{"formula": "In5AsSb4", "sg": "R3m", "case": "on the lattice of Ga5AsSb4", "xc": "PBEsol", "remark": "without LO-TO splitting", "maximum zone-center phonon frequency (no LO-TO splitting) [cm⁻¹]": 255}
{"formula": "Sn3As2SeS5", "sg": "P1", "xc": "PET-OMat-S (machine-learned potential)", "bulk elastic modulus [GPa]": 32}
{"formula": "RuZr2Ge", "sg": "P21/m", "xc": "SevenNet-0 (machine-learned potential)", "remark": "without LO-TO splitting", "maximum zone-center phonon frequency (no LO-TO splitting) [cm⁻¹]": 222}
{"formula": "ZnZrSb2", "sg": "Amm2", "case": "lattice fixed to that of ZrAlSb2", "xc": "LDA", "remark": "doubtful", "average Fermi velocity [10⁵ m/s]": 4.910}
{"formula": "Co8RhNi", "sg": "P4/m", "xc": "HSE03", "calculated band gap E_g [eV]": 0.00}
{"formula": "Ga3Ir3Ti2HfMg3", "sg": "Imm2", "xc": "HSE06", "V/N [Å^3/atom]": 15.3}
{"formula": "InGaZnO4", "sg": "R3m", "case": "-3% biaxial strain in the (0001) plane", "xc": "vdW-DF3-opt2", "calculated smallest direct gap [eV]": 1.123, "lab value": "unstrained InGaZnO4 (R-3m): band gap = 3.27 eV (powder, optical gap)"}
{"formula": "Pt4In5Hf", "sg": "C2/m", "xc": "HSE06", "calculated band gap E_g [eV]": 0.00}
{"formula": "RuLiF6", "sg": "P312", "xc": "HSE06", "calculated band gap E_g [eV]": 3.53}
{"formula": "AgNi4Sb", "sg": "C2/m", "xc": "r2SCAN", "ΔE_f [eV atom⁻¹]": 0.11}
{"formula": "Na2CaSiSe4", "sg": "I-42m", "xc": "PBEsol", "lowest zone-center optical phonon frequency (negative if imaginary) [cm⁻¹]": 67.74, "mean electronic dielectric constant ε_∞": 5.915, "isotropically averaged refractive index n(λ → ∞)": 2.432, "signed birefringence (n_ε − n_ω)": 0.057}
{"formula": "BiMgCaCl", "sg": "R-3m", "xc": "PET-MAD-S 1.6+D3(BJ) (machine-learned potential)", "V/N [Å^3/atom]": 27.7}
{"formula": "Cd5S3Te2", "sg": "I-4m2", "case": "[001] axis strained by -2.25%, remaining dimensions unchanged", "xc": "HSE06", "lowest zone-center optical phonon frequency (negative if imaginary) [cm⁻¹]": 28.96}
{"formula": "Ge6SiO8", "sg": "F-43m", "xc": "r2SCAN", "median of the energy distribution of optical transitions [eV]": 6.721}
{"formula": "PSeCl", "sg": "P3m1", "xc": "r²SCAN+D4", "electron effective mass m* [mₑ]": 0.34}
{"formula": "Zn2Mg2Se3Te", "sg": "R3m", "xc": "HSE06", "V/N [Å^3/atom]": 26.2}